[rev-vdW-DF2] cesium hexachlorotantalate(V) in No. 148: net magnetic moment μ = 0.00 μ_B/atom
[r²SCAN+rVV10] chalcopyrite CuAlS2 in I-42d: volume = 18.2 A^3/atom [lab value: volume = 18.57 Å³/atom (diffraction)]
[GGA-PBE] AgYO₂ in No. 166: formation energy from the elements = -2.28 eV/atom
[r²SCAN+rVV10] SrGa3Te4 in P-6m2: volume = 34.1 A^3/atom
[r²SCAN+rVV10] Na₂PtO₂ in No. 71: volume = 12.9 A^3/atom [lab value: volume = 13.71 Å³/atom (diffraction)]
[r²SCAN] Cs₂PtP₂ in No. 12: volume = 34.8 A^3/atom
[HSE] chalcopyrite silver aluminum diselenide: computed energy gap = 2.31 eV [lab value: band gap = 2.55 eV (chalcopyrite)]
[DD-r²SCANH with spin-orbit coupling] lithium niobite in No. 194: computed energy gap = 2.46 eV